## ordered Sn0.5Ge0.5O (Pc, No. 7), -0.5% biaxial strain in the (010) plane
DD-RSH-CAM results
theoretical band-gap energy: 2.8 eV

## tetragonal CHN (I4mm), at 1 GPa
PET-OMAD-S+D3(BJ) (machine-learned potential) results
lowest ω_opt(Γ) (< 0 if imaginary): 241.5 cm^-1

## BiNiO3 (R3c), +2% uniaxial strain along [0001], other dimensions held
r2SCAN results
E(ε) − E(0): 2.273 meV atom⁻¹
tension-positive uniaxial stress: 3.712 GPa

## MnFe6Co (Pmm2, No. 25)
r2SCAN results
net spin moment: 2.7 Bohr magnetons per atom

## Ba3Hf2S7 (I4/mmm)
HSE06 results
a: 4.958 Å
lattice constant c: 25.54 Å
calculated density: 5.255 g/cm³
mean NN distance: 2.675 Å

## BaAl4 (I4/mmm), +0.75% biaxial strain in the (001) plane
PET-OMAD-S (machine-learned potential) results
lowest ω_opt(Γ) (< 0 if imaginary): 67.58 cm^-1

## Co6CuAg (Pmm2, No. 25), at 5 GPa
r2SCAN results
average volume per atom: 11 Å³ per atom

## CaC2 (I4/mmm, No. 139)
GW (G0W0@PBE) results
theoretical band-gap energy: 3.0 eV

## SnZn5Te6 (P3m1, No. 156)
PBEsol results
hole conductivity effective mass (directional harmonic mean): 0.329 m₀

## Rh2CoPtAl4 (R-3m)
HISS results
net spin moment: 0.2 Bohr magnetons per atom

## Ca2RuAg3O6 (C2/m, No. 12)
optPBE-vdW results
density of electronic states g(E) within roughly 0.4 eV on either side of the Fermi level: 0.251 states/eV per atom
electron spin polarization in an energy window around EF: 42.17 %
maximum site-projected spin moment: 1.876 Bohr magnetons

## YCrPd6 (P4/mmm, No. 123)
PET-OMat-S (machine-learned potential) results
remark: not the ground state
elastic stiffness constant C44: 76.51 GPa
Hill-averaged Poisson ratio: 0.305
longitudinal wave velocity of the polycrystalline aggregate: 4.496 km s⁻¹
speed of sound (shear waves, polycrystal): 2.382 km s⁻¹
Debye temperature (elastic): 313.0 K

## PuRh3 (Pm-3m, No. 221)
MS-B86bl results
average volume per atom: 15 Å³ per atom
observed: volume 16.51 Å³/atom (diffraction)

## ZrCrSi4C6 (Pmm2), -3% uniaxial strain along [001]
PET-OMat-S (machine-learned potential) results
average volume per atom: 11 Å³ per atom

## Y2NiCd (P2_1/m, No. 11)
r2SCAN results
mean bond length between the Cd site and its 9 nearest neighbours: 3.075 Å

## paramelaconite (Cu4O3), -2.4% biaxial strain in the (110) plane
HSE06 results
remark: doubtful
theoretical band-gap energy: 1.8 eV
observed: Cu4O3 (paramelaconite, I41/amd): optical gap 1.75 eV (298 K, approximate, sputtered film, direct allowed transition assumed, Tauc plot)

## Bi7SbS12 (Pm, No. 6)
HSE06+D3(BJ) results
theoretical band-gap energy: 2.0 eV

## Sc6AsN5 (P31m, No. 157), +1% biaxial strain in the (0001) plane
r2SCAN results
E(ε) − E(0): 1.161 meV atom⁻¹
average in-plane stress (tensile positive): 1.137 GPa

## La2InTe (Pmmm, No. 47)
PBEsol results
E_f: -1.0 eV/atom

## CsClF6 (R-3, No. 148)
r2SCAN results
remark: doubtful
electron band mass: 3.13 m₀

## BaAg2As2 (I4/mmm, No. 139), at 2 GPa
r2SCAN results
average volume per atom: 23 Å³ per atom
observed: BaAg2As2 (I4/mmm) at ambient pressure: volume 23.02 Å³/atom (295 K, diffraction)

## MgTiN2 (P3m1, No. 156)
r2SCAN results
average volume per atom: 11 Å³ per atom

## ZrTeS2 (Pm, No. 6)
r2SCAN+D3(BJ) results
density of electronic states g(E) within roughly 0.2 eV on either side of the Fermi level: 0.038 states/eV per atom

## ordered InSe0.5S0.5 (P-6m2, No. 187)
LDA results
hole conductivity effective mass (directional harmonic mean): 0.147 m₀

## C4H20Cl6Ir2O6 (P-1, No. 2), +3% uniaxial strain along [100]
HSE06+D3 results
maximum first-shell C–neighbour separation r_max: 1.091 Å
average transverse strain: -0.601 %

## LiVPtHg (F-43m)
HSE06 results
E_f: -0.2 eV/atom

## Ta5VPtSb (Pmm2, No. 25)
PBEsol results
remark: without LO-TO splitting
top zone-centre optical mode: 252 cm^-1

## CH3Cl (Cmc2_1, No. 36), at 4.5 GPa
r2SCAN+rVV10 results
average volume per atom: 9 Å³ per atom

## ordered CoGa0.75Al0.25 (R-3m, No. 166), at 6 GPa
r2SCAN results
relative volume change: -2.754 %

## ZrSnSe2Te2 (P-3m1, No. 164), -1.5% biaxial strain in the (0001) plane
LDA results
density of electronic states g(E) within roughly 0.2 eV on either side of the Fermi level: 0.344 states/eV per atom

## Ti2Mg3Al3 (Pmmm, No. 47)
r2SCAN results
E_f: -0.2 eV/atom

## MnSeO4 (Cmcm, No. 63)
PBEsol results
net spin moment: 0.8 Bohr magnetons per atom